DFT results

Q: What does r2SCAN give for V9Ru3Au4 in P4mm?
A: The rigidity modulus is 73 GPa and the Young's modulus is 193 GPa.

Q: What does r2SCAN give for Ni16Ge15Te in Amm2?
A: The ΔEf is -0.23 eV/atom.

Task: estimate the RPBE result for HfCoP(210) in Pnma.
Answer: RPBE E_ads(N2, molecular) -0.35 eV

Q: What does HSE06 with spin-orbit coupling give for 2H-MoTe2?
A: The minimum direct gap minus fundamental gap from HSE06 with spin-orbit coupling is 0.12 eV and the Eg(HSE06) − Eg(HSE06+SOC) is 0.04 eV.

Q: What does r2SCAN give for Nb7C6(02-21) in R-3?
A: The surface formation energy is 2.46 J m-2.

Q: What does r2SCAN give for the (111) surface of MgNbIrZn in F-43m (remark: may be polar)?
A: The surface formation energy is 2.00 J m-2.

Task: estimate the r2SCAN+rVV10 result for Sr3BrCl5(10-1) in C2/m.
Answer: surface formation energy 0.31 J m-2

Q: What does r2SCAN give for Y3Pd2(310) in P4/mbm?
A: The work function φ is 3.20 eV.

Task: estimate the r2SCAN+rVV10 result for KNaCdTe2 in P3m1.
Answer: rigidity modulus 12 GPa and Young's modulus 31 GPa

Measurements on SrO (Fm-3m) find a volume of 17.18 Å³/atom (diffraction).
Task: estimate the HSE06 result for SrO in P63/mmc.
Answer: V/N 16.9 Å^3/atom

Task: estimate the r2SCAN result for Ni7H8 in Fm-3m.
Answer: ΔEf -0.01 eV/atom

Task: estimate the LDA result for the (302) surface of Sr3CuZn2Si3 in Cmcm.
Answer: work function φ 3.69 eV